First-principles data

We ran SCAN on HfSi2C3 (P63mc) and found that its average electron effective mass is 0.64 mₑ.
We ran GFN1-xTB (tight binding) on Mo2W2S4Se3Te (Pm) (1 + 1 superlattice) (remark: doubtful: it relaxed to a cell whose proportions differ from the given one's by over 8%) and found that its average electron effective mass is 0.77 mₑ.
We ran PBE on MgZnSn2Se4 (Pm) (1 + 1 superlattice) and found that its average electron effective mass is 0.28 mₑ.
We ran PBEsol on BiAlO3 (R3m) and found that its average electron effective mass is 0.30 mₑ.
When ZnAlPS (R3m) is calculated with PBEsol, the average electron effective mass is 0.20 mₑ.
When ordered Zn0.5Cd0.5Te (P3m1) (1 + 1 superlattice) is calculated with PBEsol, the average electron effective mass is 0.06 mₑ.
When CdMg3Se2S2 (Cm) (1 + 1 superlattice) is calculated with PBE+D4, the average electron effective mass is 0.21 mₑ.
We ran PBEsol on hexagonal InGaO3 (P63/mmc) and found that its average electron effective mass is 0.20 mₑ.
When tungsten sulfoselenide (P-3m1) (2 + 2 superlattice) is calculated with GFN1-xTB (tight binding), the average electron effective mass is 0.68 mₑ.
We ran r2SCAN on AlGaB4N6 (Pm) (1 + 1 superlattice) and found that its average electron effective mass is 0.42 mₑ.
When MgCdZn2S4 (P3m1) (1 + 1 superlattice) is calculated with LDA, the average electron effective mass is 0.16 mₑ.
When Al3PAs2 (Imm2) is calculated with PBEsol (remark: doubtful), the average electron effective mass is 0.31 mₑ.
When aluminum nitride (F-43m) is calculated with PBE, the average electron effective mass is 0.38 mₑ.
When In3GaTeSeS2 (P3m1) (3 + 3 superlattice) is calculated with r2SCAN+D3(BJ), the average electron effective mass is 0.20 mₑ.
When HCdOBr (P63mc) is calculated with LDA, the average electron effective mass is 0.23 mₑ.
When GaAlAsP (P-4m2) (2 + 2 superlattice) is calculated with GLLB-SC (remark: doubtful), the average electron effective mass is 0.19 mₑ.
We ran r2SCAN on LiSbSe2 (Pmmn) (remark: doubtful) and found that its average electron effective mass is 0.05 mₑ.
When K2PtC2 (P-3m1) is calculated with r2SCAN, the average electron effective mass is 0.26 mₑ.
When GaAlO3 (Cm) is calculated with PBEsol, the average electron effective mass is 0.31 mₑ.
We ran AM05 on Rb2SnCdI6 (P4/m) and found that its average electron effective mass is 0.49 mₑ.
When ordered Mg0.5Zn0.5O (P3m1) (2 + 2 superlattice) is calculated with PBE, the average electron effective mass is 0.26 mₑ.
We ran PBEsol+D3 on cubic cesium cadmium bromide and found that its average electron effective mass is 0.15 mₑ.
When Mo2TeSSe2 (R3m) (1 + 1 superlattice) is calculated with PBE+D3(BJ), the average electron effective mass is 0.69 mₑ.
We ran LDA on Al2AsPS4Se4 (P2) (1 + 1 superlattice) and found that its average electron effective mass is 0.67 mₑ.
When Ag2TaNbO6 (R-3) (1 + 1 superlattice) is calculated with LAK, the average electron effective mass is 0.50 mₑ.
When Cd2Zn2SeTe3 (Pmm2) is calculated with PBEsol, the average electron effective mass is 0.05 mₑ.
When ordered GeSe0.5S0.5 (Pmc21) is calculated with revPBE, the average electron effective mass is 0.25 mₑ.
Measurements on SrTiO3 (Pm-3m) find an electron mass of 1.8 mₑ (roughly, a density-of-states mass, at light doping, below 9 K, from the electronic specific heat, on Nb-doped single crystals). When cubic strontium titanate is calculated with PBE, the average electron effective mass is 0.56 mₑ.
We ran SCAN on Y2TaNbO8 (P-1) (2 + 2 superlattice) (remark: doubtful) and found that its average electron effective mass is 4.10 mₑ.
When Ga2InN3 (P3m1) is calculated with PBEsol, the average electron effective mass is 0.07 mₑ.
We ran PBE on ordered Al0.5Ga0.5N (Pmn21) (2 + 2 superlattice) and found that its average electron effective mass is 0.23 mₑ.
We ran r2SCAN on MgGeAsP (P-4) (2 + 2 superlattice) and found that its average electron effective mass is 0.66 mₑ.